Computed values

formula, symmetry, case, measured, functional, V/N [Å3/atom]
TaSbSe5, "Pm, no. 6", -, -, DFT (LDA), 30.2
TiSnO4, "Pnc2, no. 30", -0.8% axial strain in the [010] direction, -, rigid-ion Morse (force field), 11.1
1T-tin diselenide, "P-3m1, no. 164", -, volume 25.73 Å³/atom (diffraction), rev-vdW-DF2, 26.9
sinoite (disilicon dinitride oxide), -, -, volume 11.70 Å³/atom (diffraction), DFT-PBEsol, 12.0
A15 Nb3Sn, Pm-3n, -, volume 18.49 Å³/atom (diffraction), DFT-PBEsol, 18.2
YAl3N4, P-43m, -, -, SevenNet-l3i5 (machine-learned potential), 12.6
NbNO, "I41md, no. 109", (001) in-plane biaxial strain of -1.5%, unstrained NbNO (P21/c): volume 10.65 Å³/atom (diffraction), DFT-PBEsol, 12.8
B3 magnesium oxide, -, -, "MgO (Fm-3m): volume 9.34 Å³/atom (296 K, diffraction)", DFT-PBE, 12.3
LiNaIn2Se4, "I-4, no. 82", -, -, DFT-PBEsol, 28.2
Gd5Ga2Al, I4/mcm, -, -, PBE+U, 26.4
InAlPSb, Pmm2, +2.4% uniaxial strain along [001], -, PET-OMat-S (machine-learned potential), 28.2
niobium oxytrichloride (NbOCl3), "P42/mnm, no. 136", at p = 3 GPa, NbOCl3 (P42/mnm) at ambient pressure: volume 23.40 Å³/atom (diffraction), r²SCAN+D3(BJ), 20.2
sodium orthostannate (Na4SnO4), "P-1, no. 2", -, "volume 15.05 Å³/atom (293 K, diffraction)", MACE-MPA-0 (machine-learned potential), 15.6
NaLaHf2O6, "Amm2, no. 38", at p = 6 GPa, -, MACE-MPA-0 (machine-learned potential), 13.4
ThCr2Si2-type SrPd2Sb2, I4/mmm, -, -, revTPSS, 23.2
BiSbTe3, "P21/m, no. 11", -, -, PET-OMAD-S+D3(BJ) (machine-learned potential), 30.6
Ge2ZrTiO6, I4mm, -, -, MACE-MPA-0 (machine-learned potential), 14.2
Ru2PS2Br, "P21, no. 4", -, -, PET-MAD-S 1.6 (machine-learned potential), 16.4
Mo4Cr2CN5, "P3m1, no. 156", -, -, SevenNet-0 (machine-learned potential), 9.8
IrCuAl6, P-6m2, at 10 GPa, -, PET-MAD-S 1.6 (machine-learned potential), 14.3
corderoite (Hg3S2Cl2), I213, at 1 GPa, Hg3S2Cl2 (I213) at ambient pressure: volume 25.52 Å³/atom (diffraction), PBE+D3(BJ), 24.2
Mg4VN4, "P-43m, no. 215", (110) in-plane biaxial strain of -1.2%, -, PET-OMat-S (machine-learned potential), 12.2
NbVWSe8, "Cm, no. 8", -, -, DFT-PBEsol, 29.4
CoCu3, "Cmmm, no. 65", (001) in-plane biaxial strain of -1.5%, -, PET-OMat-S (machine-learned potential), 11.3